Simulation summary

* K2PtF6 in P-3m1, (10-10) surface, 20.4 Å film: PET-MAD-S 1.6 (machine-learned potential) surface energy γ 0.28 J/m²
* rutile magnesium difluoride, O replacing F, under -2.4% of biaxial strain in the (001) plane, 12.5% O: PBEsol total spin moment per cell 1 μ_B, max. atomic spin moment ms 0.712 μ_B
* PtPdCo2Si2Ge2 in Pm, No. 6: LDA (remark: doubtful: it includes the strain energy of another functional's geometry) ΔHf -0.52 eV/atom
* BiSbSeTe2 in R3m, No. 160, 2D sheet, 1 layer: PBE+D3(BJ) ⟨dNN⟩ 3.010 Å, vertical height h between the lowest and highest atoms 7.180 Å, cell parameter a 4.217 Å
* ZnBi2O6 in Pmn21: MACE-MPA-0+D3(BJ) (machine-learned potential) atomic volume 13.7 Å³ per atom
* chalcopyrite ZnSnP2 in I-42d, (110) surface, 7.9 Å film: MS2 ionization potential 5.33 eV [measured: ZnSnP2 (I-42d): ionisation energy = 5.2 eV]
* WO3 in Cmcm, Mo substituting for W, 1 in 8: PBE cell parameter a 5.523 Å, cell length b 5.551 Å, length of lattice vector c 7.516 Å, mean distance between the dopant and its 6 nearest neighbours 1.940 Å, change in average atomic volume 0.173 %
* NbNiSi in P4_2/mmc, No. 131, (101)-oriented surface, 13.2 Å film: LDA work function φ 3.78 eV
* TiGeSi in F222, (110) surface, 4.3 Å film: PBE surface energy γ 1.64 J/m²
* palladium (Pd), (001)-oriented surface, 21.3 Å film: WC work function φ 5.07 eV [measured: Pd (Fm-3m): work function = 5 eV (polycrystal, preferred literature value)]
* NaCl-type gadolinium mononitride: PBEsol cell parameter a 4.925 Å, D_calc 9.524 g/cm^3, ⟨dNN⟩ 2.462 Å, smallest interatomic separation 2.462 Å [measured: a = 4.99 Å (NaCl type), density = 9.1 g/cm³ (cubic, theoretical density)]
* CeAuSb2 in P4/nmm, (100) surface, 6.6 Å film: PBEsol max. atomic spin moment ms 0.635 μ_B
* Ti2CoCuSb2 in R3m, No. 160: PBEsol bulk modulus 131 GPa
* TiBiRu2O6 in R3, No. 146: r²SCAN (remark: doubtful) N(E) within ~0.4 eV of EF 0.364 states/eV per atom, DOS spin polarization near EF -68.77 %
* HgZnSeTe in P3m1, No. 156: PBEsol ΔHf -0.34 eV/atom
* LaCu2 in P6/mmm, No. 191, (11-20)-oriented surface, 4.3 Å film: PBEsol ⟨dNN⟩ 2.595 Å, film thickness (nucleus to nucleus) 2.103 Å, smallest interatomic separation 2.428 Å
* Ir7Pt in Cmmm: r²SCAN cell parameter a 5.460 Å, cell length b 7.732 Å, length of lattice vector c 5.463 Å
* GeSi5N8 in R-3m, No. 166, neutral Si vacancy (4-fold site), 28-atom cell: LDA calculated max. energy gap near EF 2.043 eV, calculated energy gap between occupied and unoccupied states 0.000 eV
* CuPt-ordered GaAlAs2 in R3m, No. 160, (11-20)-oriented surface, 6.0 Å film: PW91 calculated band gap 0.27 eV
* antifluorite K2PtCl6 in Fm-3m, (111) surface, 11.5 Å film: LDA surface energy γ 0.20 J/m²
* copper chromium disulfide (CuCrS2) in R3m, No. 160, (11-20)-oriented surface, 6.9 Å film: HSEsol electron affinity χ 4.95 eV
* Cd3SeTe2 in C2, No. 5, neutral Te vacancy, 24-atom cell: PBEsol average displacement of first-nearest-neighbor atoms away from the defect site -0.162 Å, maximum host-atom displacement Δr_max 1.200 Å
* GeSi2N4 in Cc, No. 9, Bi replacing Ge, 1 in 4: PBE total spin moment per cell 0.962 μ_B, max. atomic spin moment ms 0.131 μ_B
* Zn3CdS2SeTe in Cm: r²SCAN ΔHf -0.75 eV/atom